## K3NaSe8Sn3 (P4/nbm, no. 125)
PBE results
E_f: -0.8 eV atom⁻¹

## wurtzite BeO (P63mc, no. 186)
r2SCANh results
G (polycrystalline average): 170 GPa
E_iso: 409 GPa
isotropic Poisson's ratio: 0.204
elastic stiffness coefficient c11: 471 GPa
elastic stiffness coefficient c12: 129 GPa
elastic stiffness coefficient c13: 90.3 GPa
measured: shear modulus = 167 GPa (wurtzite), Young's modulus = 352 GPa (fibre, tensile modulus), Poisson's ratio = 0.26 (hexagonal, ceramic, 99.5% pure), C11 = 460.6 GPa (single crystal, 300 K), C12 = 126.5 GPa (wurtzite, 298 K, ultrasonic), C13 = 88 GPa (bromellite)

## rock-salt RbF (Fm-3m)
HSE06+D3 results
ωTO(Γ): 165 cm^-1
measured: zone-centre TO phonon = 154 cm⁻¹ (table mostly at 300 K)

## Co2Al5 (P63/mmc)
revPBE results
E_f: -0.4 eV atom⁻¹
measured: formation enthalpy = -70 kcal/mol (298 K)

## Na2SrGeS4 (R3c)
RPBE results
E_f: -1.1 eV atom⁻¹

## spinel ZnFe2O4 (Fd-3m)
revPBE results
remark: the highest of several
long-wavelength LO phonon frequency ωLO: 484 cm^-1

## α-Bi2Mo3O12
r2SCAN+D3 results
remark: D3 may have made this false
static dielectric constant: 26
measured: static permittivity = 19 (ceramic, at microwave frequency)

## wurtzite GaN (P63mc)
RPBE results
static dielectric constant: 11
measured: static permittivity = 8.9 (wurtzite, 298 K)

## alpha-Hf
revPBE+D3 results
bulk modulus: 112 GPa
measured: bulk modulus = 109 GPa (300 K)

## 1T-Se2Ti
vdW-DF3-opt2, Reuss's bound, as under hydrostatic pressure results
bulk modulus: 37 GPa

## BiClCu3O8Se2 francisite
RPBE results
volume: 17 A^3/atom
measured: volume = 14.73 Å³/atom (diffraction)

## hcp Zr
OFR2 results
volume: 23 A^3/atom
measured: volume = 23.28 Å³/atom (diffraction)

## tetragonal CsAuI3 perovskite (I4/mmm)
r2SCAN0 results
lattice parameter a: 8.398 Å
lattice parameter c: 12.274 Å
measured: a = 8.285, c = 12.085 Å (tetragonal distorted perovskite, single crystal, 298 K, single-crystal X-ray diffraction)

## B2Bi2O7Zn (Pba2, no. 32)
vdW-DF2 results
volume: 13 A^3/atom
measured: volume = 12.13 Å³/atom (293 K, diffraction)

## karrooite (MgO5Ti2) (Cmcm, no. 63)
B3LYP results
elastic stiffness coefficient c33: 260 GPa
elastic stiffness coefficient c44: 77.4 GPa
elastic stiffness coefficient c66: 58.8 GPa

## CsLaP4O12 (P21)
PBE results
E_f: -2.5 eV atom⁻¹

## t-O2Zr
HSE06+D3 results
calculated Eg (direct): 5.87 eV
measured: O2Zr (tetragonal, P42/nmc): smallest direct gap = 5.87 eV (film, nanostructure, 5 nm layers in Al2O3 nanolaminate, Al2O3 absorption subtracted, optical transmission and reflection)

## As2K3S8Sm (C2/c, no. 15)
r2SCAN+D4 results
E_f: -1.1 eV atom⁻¹

## scheelite-type PbWO4 (I41/a)
vdW-DF-cx results
E_f: -2.0 eV atom⁻¹
measured: formation enthalpy = -1121.3 kJ/mol (tetragonal, 298 K)

## fcc Ir
optB86b-vdW results
G (polycrystalline average): 229 GPa
E_iso: 569 GPa
isotropic Poisson's ratio: 0.242
elastic stiffness coefficient c11: 610 GPa
elastic stiffness coefficient c12: 246 GPa
elastic stiffness coefficient c13: 246 GPa
measured: shear modulus = 209 GPa (polycrystal, 298 K), Young's modulus = 520 GPa (291 K), Poisson's ratio = 0.26, C11 = 600 GPa (fcc, single crystal, 298 K), C12 = 242 GPa (single crystal, 300 K)

## monoclinic O2W
HSEsol results
E_f: -2.0 eV atom⁻¹
measured: formation enthalpy = -589.5 kJ/mol (monoclinic, 298 K)

## omeiite (OsAs2) (Pnnm)
optB86b-vdW results
E_f: -0.2 eV atom⁻¹

## halite (ClNa)
PBEsol results
E_f: -1.8 eV atom⁻¹
measured: formation enthalpy = -411 kJ/mol (298 K, bomb calorimetry)

## kyawthuite (BiO4Sb) (C2/c, no. 15), r2SCAN-D4 optimized structure
r2SCAN results
high-frequency dielectric constant: 4.97